Formula  Symmetry  Case  Theory  Remark  Result  experiment
Cu2ZnGeSe4  Ama2  -  GGA-PBEsol  -  V/N 21.5 A^3/atom  Cu2ZnGeSe4 (I-42m): volume 21.73 Å³/atom (diffraction)
MnPt6In  P4/mmm  -  r²SCAN  -  reflectivity R(λ = 589 nm) 59.40 %; refractive index at a wavelength of 589 nm 3.408; k at 589 nm 3.761; refractive index at a wavelength of 193 nm 1.654; k at 193 nm 1.698  -
CsLaCdCl6  P312  -  DFT-LDA  -  theoretical energy gap 3.85 eV  -
ScSi  Pnma  -  GGA-PBEsol  -  V/N 17.6 A^3/atom  -
Sn3Ge3SeS3Te2  P1  ordered, space group P1, 38% unlike pairs  DFT-LDA  doubtful: it includes the strain energy of another functional's geometry  energy per atom referenced to the Cm atomic arrangement -1.760 meV/atom  -
Zn2Sc3AlO8  R-3m  -  SevenNet-l3i5+D3(BJ) (machine-learned potential)  -  elastic stiffness coefficient c44 67.54 GPa; Poisson's ratio (Voigt–Reuss–Hill average) 0.302; longitudinal acoustic velocity (polycrystalline average) 7.610 km s⁻¹; polycrystalline shear wave velocity 4.055 km s⁻¹; Debye temperature from elastic constants 600.2 K  -
GaB2As2Sb  Imm2  +1% equibiaxial strain in (100)  PET-OMat-S (machine-learned potential)  -  V/N 18.4 A^3/atom  -
TaNbBiO7F  Amm2  -  SevenNet-l3i5 (machine-learned potential)  -  minimum optical phonon frequency ω_min at the Γ point (imaginary modes negative) -289.3 cm-1  -
MnCo3Al2  P-3m1  -  r²SCAN  -  total magnetic moment per atom 0.76 μB/atom  -
Ir5RhCo10  C222  -  PET-OMat-S (machine-learned potential)  -  V/N 12.2 A^3/atom  -
TiV2W  Immm  -  DFT-LDA  -  DOS near E_F (about ±0.2 eV) 1.390 states/eV per atom; average v_F 3.117 10⁵ m/s  -
Fe3Mo  Pm-3n  cell parameters taken from CrFe3  PBEsol+DMFT  -  largest persistent d-electron local moment in the paramagnet 1.234 μB; maximum equal-time d-shell moment 2.104 μB; quasiparticle mass renormalization 3.035  -
C10H10AuN2S8  P-1  -  r2SCAN+D3(BJ)  -  lattice parameter a 7.527 Å; length of lattice vector b 7.891 Å; unit cell dimension c 15.07 Å; mass density 2.490 g/cm^3; mean NN distance 1.358 Å  a = 7.506, b = 7.918, c = 15.184 Å (single crystal, 150 K, single-crystal X-ray diffraction, on the paper's own axes)
TiTaFeCo  F-43m  -2% equibiaxial strain in (001)  mBEEF  -  V/N 13.3 A^3/atom  -
PbF4  I-43m  external pressure of 2 GPa  M11  -  theoretical minimum direct energy gap 6.590 eV  -
Pb2SnZr3O9  P4/mmm  -  GGA-PBEsol  doubtful  CBM effective mass 0.26 m0  -
ordered TiSe2.5S0.5  Pm  -  PET-OMAD-S (machine-learned potential)  doubtful: it includes the strain energy of another functional's geometry  E_f -0.90 eV/atom  -
AgHF2  P6_3/mmc  +1.6% equibiaxial strain in (0001)  GGA-PBEsol  doubtful  hole conductivity effective mass (directional harmonic mean) 4.742 m0  -
Ba3TiO5  P-43m  -  DFT-LDA  -  CBM effective mass 0.43 m0  -
C6H4ClNO2  P1  at 6 GPa  DFT-LDA  -  V/N 8.3 A^3/atom  C6H4ClNO2 (P1) at ambient pressure: volume 11.08 Å³/atom (90 K, diffraction)
Zn3InAlSe6  R3  -1.5% equibiaxial strain in (0001)  MACE-MPA-0 (machine-learned potential)  -  V/N 25.2 A^3/atom  -
Co2NiIn3  I4/mmm  ordered, space group I4/mmm, 56% unlike pairs  GGA-PBEsol  -  total magnetic moment per atom 0.22 μB/atom  -
C6H5FN2  P-1  -  HSE06+D3(BJ)  doubtful  CBM effective mass 4.65 m0  -
C8H6F4  P-1  -  DFT-LDA  doubtful: it includes the strain energy of another functional's geometry  E_f -0.57 eV/atom  -